DFT results

* iron(II) oxide (Fm-3m, no. 225), biaxially strained by +2.4% in the (111) plane: DFT-LDA N(E) within ~0.2 eV of E$_{F}$ 0.601 states/eV per atom, Fermi-surface average of v$_{F}$ 3.150 10⁵ m/s, degree of spin polarisation around E$_{F}$ -98.00 %, maximum site-projected spin moment 3.679 μ_B, energy difference ΔE with respect to the unstrained lattice 6.267 meV/atom, mean in-plane stress (negative in compression) 4.499 GPa; vs expt.: FeO (Fm-3m): ordered moment = 4.03 μB (for Fe, for the composition Fe₀.₉₉O, at 8 K, by neutron diffraction, on a powder)
* VMoN2 (P-3m1), +2% uniaxial strain along [0001]: r2SCAN meta-GGA N(E) within ~0.2 eV of E$_{F}$ 0.488 states/eV per atom, Fermi-surface average of v$_{F}$ 4.916 10⁵ m/s, energy difference ΔE with respect to the unstrained lattice 8.207 meV/atom, σ$_{uniaxial}$ (tensile > 0) 14.29 GPa
* TaInF$_{5}$ (Immm, no. 71): rev-vdW-DF2 (remark: doubtful) N(E) within ~0.2 eV of E$_{F}$ 0.553 states/eV per atom
* Pb$_{4}$As (I4/mmm, no. 139), sheared by +4.5% between the [100] and [001] axes: revTPSS N(E) within ~0.2 eV of E$_{F}$ 0.494 states/eV per atom